{"formula": "CaGeCl4", "sg": "P4/nmm", "xc": "PET-OMAD-S (machine-learned potential)", "remark": "doubtful: it includes the strain energy of another functional's geometry", "enthalpy of formation [eV atom⁻¹]": -1.46}
{"formula": "chalcopyrite copper indium sulfide", "sg": "I-42d", "lab value": "formation enthalpy -222 kJ/mol (give or take 0.034, from 902 to 1,110 K, by Knudsen-cell mass spectrometry)", "xc": "PBE+D3", "enthalpy of formation [eV atom⁻¹]": -0.60}
{"formula": "Nb5C2N3", "sg": "Immm", "xc": "PET-OMAD-S (machine-learned potential)", "enthalpy of formation [eV atom⁻¹]": -0.99}
{"formula": "PtIrMo6", "sg": "Pm-3", "xc": "TPSS", "remark": "doubtful: it includes the strain energy of another functional's geometry", "enthalpy of formation [eV atom⁻¹]": -0.07}
{"formula": "Y3CH5", "sg": "P-62m", "xc": "PBEsol", "enthalpy of formation [eV atom⁻¹]": -0.26}
{"formula": "VWTiC2", "sg": "R3m", "xc": "PBEsol", "enthalpy of formation [eV atom⁻¹]": -0.52}
{"formula": "TiZn2SiO6", "sg": "R3", "xc": "MACE-MPA-0 (machine-learned potential)", "enthalpy of formation [eV atom⁻¹]": -2.34}
{"formula": "manganese phosphide", "sg": "Pnma", "lab value": "formation enthalpy -23 kcal/mol (298 K)", "xc": "PBE", "remark": "doubtful: it includes the strain energy of another functional's geometry", "enthalpy of formation [eV atom⁻¹]": -0.59}
{"formula": "NbHf2TiO8", "sg": "Cmm2", "xc": "MACE-MPA-0 (machine-learned potential)", "enthalpy of formation [eV atom⁻¹]": -3.29}
{"formula": "pentavanadium trisilicide", "sg": "P6_3/mcm", "lab value": "V5Si3 (tetragonal, I4/mcm): formation enthalpy -462.6 kJ/mol", "xc": "RPBE", "remark": "doubtful: it includes the strain energy of another functional's geometry", "enthalpy of formation [eV atom⁻¹]": -0.53}
{"formula": "GaIn2N3", "sg": "P3m1", "xc": "SCAN", "remark": "doubtful: it includes the strain energy of another functional's geometry", "enthalpy of formation [eV atom⁻¹]": -0.18}
{"formula": "ZnLi", "sg": "R-3m", "xc": "LDA", "enthalpy of formation [eV atom⁻¹]": -0.12}